Computed values

Crystal & Symmetry & System & Method & Remark & Result & measured \\
\hline
Th$_{2}$NAsO & P3m1, #156 & biaxial ε$_{∥}$ = +0.5%, (0001) plane & PBEsol & doubtful & average high-frequency dielectric constant 9.973; n$_{∞}$ (orientational average) 3.158 & - \\
Sr3CdC4N8 & R-3m & - & PBEsol & - & average high-frequency dielectric constant 3.569; n$_{∞}$ (orientational average) 1.889; signed birefringence (n$_{ε}$ − n$_{ω}$) 0.496 & - \\
α-BaHfP$_{2}$O$_{8}$ & - & - & GAM & - & average high-frequency dielectric constant 2.939; n$_{∞}$ (orientational average) 1.714 & - \\
CaBiAsO$_{6}$ & P312, #149 & - & SG4 & - & average high-frequency dielectric constant 4.244; n$_{∞}$ (orientational average) 2.060; signed birefringence (n$_{ε}$ − n$_{ω}$) -0.351 & - \\
K2AlGaTe4 & I-42m & - & PBEsol & doubtful & average high-frequency dielectric constant 7.377; n$_{∞}$ (orientational average) 2.716 & - \\
Y$_{2}$SiC$_{2}$N$_{6}$ & C2/m, #12 & - & SG4 & - & average high-frequency dielectric constant 5.024; n$_{∞}$ (orientational average) 2.241 & - \\
SrLu$_{2}$Se$_{4}$ & Fd$\bar{3}$m, #227 & - & r2SCAN+D3(BJ) & - & average high-frequency dielectric constant 5.114; n$_{∞}$ (orientational average) 2.261; signed birefringence (n$_{ε}$ − n$_{ω}$) 0.000 & - \\
CsBe$_{4}$P$_{3}$ & P4/mmm, #123 & - & PBEsol & doubtful & average high-frequency dielectric constant 8.675; n$_{∞}$ (orientational average) 2.945 & - \\
AgCd2GaSe4 & I-4 & - & r2SCAN & doubtful & average high-frequency dielectric constant 7.291; n$_{∞}$ (orientational average) 2.700 & - \\
SrPdH$_{4}$ & Immm, #71 & - & N12 & - & average high-frequency dielectric constant 5.310; n$_{∞}$ (orientational average) 2.304 & - \\
Rb2PdF2IBr & Pm & - & PBEsol & doubtful & average high-frequency dielectric constant 3.389; n$_{∞}$ (orientational average) 1.841 & - \\
ordered Mg$_{0.125}$Zn$_{0.875}$O & P3m1, #156 & - & PBEsol & doubtful & average high-frequency dielectric constant 4.752; n$_{∞}$ (orientational average) 2.180 & - \\
lithium orthotantalate & C2/m, #12 & biaxial ε$_{∥}$ = +2%, (001) plane & r2SCAN & - & average high-frequency dielectric constant 3.681; n$_{∞}$ (orientational average) 1.919 & - \\
ordered CdS$_{0.25}$Se$_{0.75}$ & I$\bar{4}$2m, #121 & - & r2SCAN & doubtful & average high-frequency dielectric constant 6.286; n$_{∞}$ (orientational average) 2.507 & CdS0.25Se0.75 (alloy, P63mc): refractive index = 2.38 (film, transmission) \\
magnesium orthosilicate & Cmc2$_{1}$, #36 & biaxially strained by +2.4% in the (001) plane, cell otherwise fixed & r2SCAN+D3(BJ) & - & average high-frequency dielectric constant 3.118; n$_{∞}$ (orientational average) 1.766 & unstrained Mg2SiO4 (forsterite): refractive index = 1.65 (at 589 nm, mean of principal indices) \\
SrPb$_{5}$Te$_{6}$ & C2/m, #12 & biaxially strained by +4.5% in the (010) plane, cell otherwise fixed & PBEsol & doubtful & average high-frequency dielectric constant 19.20; n$_{∞}$ (orientational average) 4.381 & - \\
Fr3YF6 & I4/m & - & r2SCAN+D3(BJ) & - & average high-frequency dielectric constant 2.280; n$_{∞}$ (orientational average) 1.510; signed birefringence (n$_{ε}$ − n$_{ω}$) 0.012 & - \\
ordered ZnSe$_{0.5}$S$_{0.25}$Te$_{0.25}$ & Pm, #6 & - & PBEsol & doubtful & average high-frequency dielectric constant 7.508; n$_{∞}$ (orientational average) 2.740 & - \\
Cs2Mg2PSb & P4mm & - & PBEsol & doubtful & average high-frequency dielectric constant 7.614; direction-averaged lattice contribution to the thermal conductivity at 300 K 1.621 W/mK; lattice thermal conductivity perpendicular to the c axis at 300 K 2.142 W/mK; lattice thermal conductivity parallel to c (300 K) 0.580 W/mK; directionally averaged lattice thermal conductivity at 300 K without isotope scattering 1.636 W/mK; n$_{∞}$ (orientational average) 2.759 & - \\
K2RbSc3Se6 & Cm & - & AK13 & - & average high-frequency dielectric constant 5.147; n$_{∞}$ (orientational average) 2.269 & - \\
CdZn3Te4 & R3m & - & r2SCAN+D3(BJ)-ATM & - & average high-frequency dielectric constant 7.826; n$_{∞}$ (orientational average) 2.797 & - \\
ordered BeSe$_{0.5}$Te$_{0.5}$ & I$\bar{4}$2d, #122 & - & PBEsol & - & average high-frequency dielectric constant 6.953; n$_{∞}$ (orientational average) 2.637; signed birefringence (n$_{ε}$ − n$_{ω}$) 0.004 & - \\
ordered Hg$_{0.25}$Mg$_{0.75}$Te$_{0.25}$Se$_{0.75}$ & Amm2, #38 & - & LDA & doubtful & average high-frequency dielectric constant 6.741; n$_{∞}$ (orientational average) 2.596 & - \\
chalcopyrite magnesium silicon phosphide & - & -2% uniaxial deformation along [110] & PBEsol & doubtful & average high-frequency dielectric constant 8.868; n$_{∞}$ (orientational average) 2.978 & unstrained MgSiP2 (I-42d): electronic permittivity = 7.622 (single crystal, along c, ellipsometry) \\